DFT results

Task: estimate the r2SCAN meta-GGA result for TiAuAl in P-6m2, hexagonal.
Answer: average DOS within approximately ±0.2 eV of the Fermi level 0.706 states/eV per atom, Fermi-surface average of vF 3.342 10⁵ m/s, direction-averaged Drude plasma frequency 3.865 eV, intraband plasma frequency ωp (E ∥ ab) 3.025 eV, intraband plasma frequency ωp (E ∥ c) 5.149 eV and direction-averaged ρλ 13.31 10⁻¹⁶ Ω m²

Task: estimate the PET-OMat-S (machine-learned potential) result for Mg3VO4 in P2/c, monoclinic ((100) in-plane biaxial strain of -2.4%).
Answer: lowest zone-center optical phonon frequency (negative if imaginary) 241.5 cm^-1

Q: What does mBEEF give for CaAgCdSi2 in I-4m2, tetragonal?
A: The cell volume per atom is 20.1 Å^3/atom.

Q: What does WC give for ZrCu5P in P4/mmm, tetragonal?
A: The average DOS within approximately ±0.2 eV of the Fermi level is 0.680 states/eV per atom.

Q: What does r2SCANh give for ordered Mg0.5Hg0.5Te in Cm, monoclinic?
A: The theoretical band gap is 1.55 eV.

Q: What does optB88-vdW give for Na2LaBiSe3S in Pm?
A: The cell volume per atom is 27.4 Å^3/atom.

Task: estimate the r2SCAN meta-GGA result for WMo2Pt in Ama2, orthorhombic.
Answer: volumetric mass density 15.25 g/cm3, mean nearest-neighbour (NN) spacing 2.565 Å, unit-cell edge length a 4.971 Å, b 7.072 Å, cell length c 7.073 Å and average of the 14 shortest interatomic distances from the W site 2.900 Å

Q: What does DFT (PBEsol) give for HfTiGe2Si2 in C2?
A: The lowest zone-center optical phonon frequency (negative if imaginary) is 114.2 cm^-1, the dimensionless electron–phonon coupling λel-ph is 0.323 and the electronic mean free path at T = 300 K is 10.86 nm.

Q: What does SevenNet-l3i5 (machine-learned potential) give for LaCoAs in I41md, tetragonal?
A: The shear modulus (VRH average) is 15.86 GPa, the Young's modulus E in the Hill approximation is 44.96 GPa, the elastic constant C11 is 109.7 GPa, the elastic constant C12 is 67.57 GPa, the elastic constant C13 is 88.20 GPa and the elastic constant C33 is 125.2 GPa.

Task: estimate the MACE-MPA-0+D3(BJ) (machine-learned potential) result for NaCa2AsO in P4/mmm.
Answer: heat of formation -1.81 eV per atom

Task: estimate the DFT-LDA result for wurtzite AlSb in P63mc (-0.75% biaxial strain in the (0001) plane).
Answer: strain-induced change in total energy 1.322 meV atom⁻¹ and average in-plane normal stress (+ tensile, − compressive) -0.970 GPa

Q: What does PET-MAD-S 1.6 (machine-learned potential) give for CGe2Pb2Si3 in C2, monoclinic?
A: The aggregate shear-wave velocity VS is 2.573 km/s and the Debye temperature ΘD from the average sound velocity is 304.5 K.

Q: What does HSEsol give for MgPd3Ni2 in P-3m1, trigonal?
A: The theoretical band gap is 0.00 eV.

Q: What does DFT (PBEsol) give for Mg2NiPd in Fm-3m, cubic?
A: The cell volume per atom is 14.7 Å^3/atom.

Q: What does DFT-LDA give for In2GaTe2Se in P-3m1, trigonal?
A: The cell volume per atom is 25.1 Å^3/atom.

Q: What does r2SCAN meta-GGA give for Zn3WN4 in I-42m, tetragonal?
A: The theoretical Eg^dir is 2.610 eV.

Q: What does r2SCAN meta-GGA give for stannic sulfide in Fd-3m, cubic (under uniaxial strain of -1.2% in the [001] direction) (remark: without LO-TO splitting)?
A: The highest phonon wavenumber at q = 0 (without LO–TO splitting) is 323 cm^-1.
Experiment gives unstrained SnS2 (P-3m1) a highest zone-centre phonon of 339 cm⁻¹ (single crystal, room-temperature far-infrared reflectivity).

Task: estimate the optB86b-vdW result for Ti3W3Si4 in Amm2, orthorhombic.
Answer: average DOS within approximately ±0.2 eV of the Fermi level 0.657 states/eV per atom

Q: What does DFT (PBEsol) give for CdCo3Ge2 in P6/mmm?
A: The magnetic moment is 0.15 Bohr magnetons per atom.

Task: estimate the BEEF-vdW result for CuAgSn in P4/nmm.
Answer: average DOS within approximately ±0.2 eV of the Fermi level 0.401 states/eV per atom

Q: What does DFT (PBEsol) give for Cd2Sn2SSe2Te in Pmm2, orthorhombic (at the lattice parameters of Sn2Pb2SSe2Te) (remark: without LO-TO splitting)?
A: The highest phonon wavenumber at q = 0 (without LO–TO splitting) is 194 cm^-1.

Task: estimate the r2SCAN meta-GGA result for Ag2GeS2Se in Cmc21, orthorhombic.
Answer: heat of formation -0.29 eV per atom

Task: estimate the PBEsol+U result for aluminium orthovanadate in F-43m, cubic.
Answer: me* 3.32 mₑ

Q: What does r2SCAN+D3(BJ) give for HfSn2S6 in R-3, rhombohedral (0.5 GPa)?
A: The theoretical Eg^dir is 1.325 eV.

Task: estimate the HSE06 hybrid DFT result for ordered ZnS0.5Se0.5 in I-42d, tetragonal (remark: without LO-TO splitting).
Answer: highest phonon wavenumber at q = 0 (without LO–TO splitting) 306 cm^-1

Q: What does AM05 give for YScAu2Ge2 in P3m1, trigonal?
A: The heat of formation is -0.83 eV per atom.

Task: estimate the HSE06 hybrid DFT result for ZrMgSi in P-6m2, hexagonal.
Answer: heat of formation -0.26 eV per atom

Task: estimate the PET-MAD-S 1.6+D3(BJ) (machine-learned potential) result for potassium tetrathiophosphate in I-43m, cubic.
Answer: heat of formation -1.24 eV per atom

Q: What does r2SCAN meta-GGA give for Ca2SiO4 in Fddd?
A: The lowest zone-center optical phonon frequency (negative if imaginary) is 113.5 cm^-1, the average ε∞ is 2.937 and the direction-averaged n(0) is 1.714.
In the lab, Ca2SiO4 (β (larnite), P21/c) shows a refractive index of 1.715 (at 589 nm).

Task: estimate the M11-L result for Sr3La2O5Te in P4/mmm, tetragonal.
Answer: reciprocal of the direction-averaged inverse hole effective mass 1.139 mₑ and median energy of optical transitions 6.246 eV

Task: estimate the MACE-MPA-0 (machine-learned potential) result for Cu2ZnGeTe4 in I-4, tetragonal ((001) in-plane biaxial strain of -1.5%).
Answer: strain-induced change in total energy 1.983 meV atom⁻¹ and average in-plane normal stress (+ tensile, − compressive) -0.748 GPa

Q: What does HSE06 hybrid DFT give for PbHOBr in P63mc?
A: The cell volume per atom is 20.5 Å^3/atom.